First-principles data

VSbO3 (space group Pnma) by r2SCAN+U -> ΔEf -1.84 eV atom⁻¹
monoclinic Nb3 Sc2 Si4 (space group P2_1/c) by DFT (PBE) -> theoretical density 5.25 g/cm³, formation energy with respect to competing phases -81 meV atom⁻¹, cohesive energy (E_coh) 6.10 eV atom⁻¹, electronic density of states at the Fermi level N(EF) 0.45 per eV per atom
WCo2ZnAl4 (space group I4/mmm) by r2SCAN meta-GGA -> bulk modulus K 175 GPa
D03 Fe3Ni by DFT (PBE) -> ΔEf 0.03 eV atom⁻¹
triclinic Cl2 N2 S3 (space group P1) by HSE06 hybrid DFT -> theoretical smallest valence-to-conduction band separation at the same k-point 2.23 eV
LiBO2 (space group Cmc21) by r2SCAN meta-GGA -> ΔEf -2.49 eV atom⁻¹; vs measured: LiBO2 (P21/c): formation enthalpy -1032.2 kJ/mol, or -2.6745 eV/atom (298.15 K)
wurtzite-stannite Cu2CdSiSe4 by r2SCAN+rVV10 -> total magnetic moment per atom 0.00 Bohr magnetons per atom
RbAgLa2Se4 (space group R-3m) by r2SCAN+rVV10 -> total magnetic moment per atom 0.00 Bohr magnetons per atom
scheelite-type NaIO4 by HSE06 hybrid DFT -> theoretical energy band gap 3.91 eV
tetragonal Ga1 Gd1 Li2 S4 (space group I-42m) by r2SCAN meta-GGA -> total magnetic moment per atom 0.00 Bohr magnetons per atom
cubic Hg1 Li2 Sn1 (space group Fm-3m) by r2SCAN meta-GGA -> theoretical density 7.44 g/cm³, formation energy with respect to competing phases 17 meV atom⁻¹, cohesive energy (E_coh) 2.06 eV atom⁻¹, electronic density of states at the Fermi level N(EF) 0.304 per eV per atom
olivine NaMnPO4 (space group Pnma) by HSE06 hybrid DFT -> ΔEf -2.34 eV atom⁻¹
hexagonal B2 Pb1 Y2 (space group P-6m2) by r2SCAN meta-GGA -> ΔEf -0.56 eV atom⁻¹
tetragonal Cl5 K1 Pd1 Tl2 (space group P4/mmm) by HSE06 hybrid DFT -> total magnetic moment per atom 0.00 Bohr magnetons per atom
trigonal Ca1 F6 Fe1 Na1 (space group P-31c) by r2SCAN+U -> theoretical density 3.17 g/cm³, formation energy with respect to competing phases 14 meV atom⁻¹
trigonal Ba1 Ni2 O6 Pt1 (space group P312) by r2SCAN meta-GGA -> theoretical density 6.31 g/cm³, formation energy with respect to competing phases 12 meV atom⁻¹, cohesive energy (E_coh) 4.81 eV atom⁻¹
LiFe2F6 (space group C2/m) by DFT (PBE) -> total magnetic moment per atom 0.00 Bohr magnetons per atom
RbTl2VO4 (space group Imm2) by r2SCAN+rVV10 -> theoretical density 6.31 g/cm³, formation energy with respect to competing phases 21 meV atom⁻¹, cohesive energy (E_coh) 4.63 eV atom⁻¹
monoclinic Ca1 Mg1 Mn1 N2 (space group P2_1/m) by HSE06 hybrid DFT -> theoretical energy band gap 2.13 eV
Sc2Pt2In (space group P3m1) by r2SCAN meta-GGA -> atomic volume 20.1 A^3/atom
Li2BaW2O8 (space group P321) by an optimally tuned hybrid (PBE-based) -> tuned amount of Fock exchange in the short range 30.7 %, mean-square spread of the Wannier orbital chosen for optimal tuning 3.17 Å²
tetragonal As2 Li2 Sr1 (space group I4/mmm) by r2SCAN meta-GGA -> theoretical energy band gap 0.00 eV
cubic Be1 Te1 (space group F-43m) by AFQMC on cohesion (with the RPA's size correction) -> E_coh (AFQMC) 3.50 eV atom⁻¹, fraction of the cohesive energy due to electron correlation 34 %; vs measured: cohesive energy 661 kJ/mol, or 3.43 eV per atom (heats of formation)
K3TaTe4 (space group Cmc21) by DFT (PBE) -> theoretical density 4.09 g/cm³, formation energy with respect to competing phases -52 meV atom⁻¹, cohesive energy (E_coh) 3.34 eV atom⁻¹
triclinic B1 Li1 O6 Si2 (space group P1) by DD-r2SCANH -> theoretical energy band gap 10.12 eV
orthorhombic Br3 K3 Mg4 Se4 (space group Amm2) by r2SCANh -> ΔEf -1.68 eV atom⁻¹
trigonal O6 Rh3 Sr1 (space group P-31m) by r2SCAN meta-GGA -> ΔEf -1.38 eV atom⁻¹
tetragonal H1 Li1 O1 (space group P4/nmm) by rev-vdW-DF2 -> atomic volume 9.0 A^3/atom; vs measured: volume 9.08 Å³/atom (diffraction)
monoclinic Ba3 Fe2 O8 (space group C2/m) by r2SCAN+U -> theoretical density 5.33 g/cm³, formation energy with respect to competing phases 106 meV atom⁻¹
rhombohedral In1 Sb1 Se6 Si2 (space group R3) by rev-vdW-DF2 -> total magnetic moment per atom 0.00 Bohr magnetons per atom
tetragonal Hg1 In1 Te4 Tl1 (space group I-4) by r2SCAN+rVV10 -> ΔEf -0.26 eV atom⁻¹
tetragonal B4 Fe1 V4 Zn1 (space group P4/m) by r2SCAN meta-GGA -> shear modulus of elasticity 182 GPa, Young's modulus E 438 GPa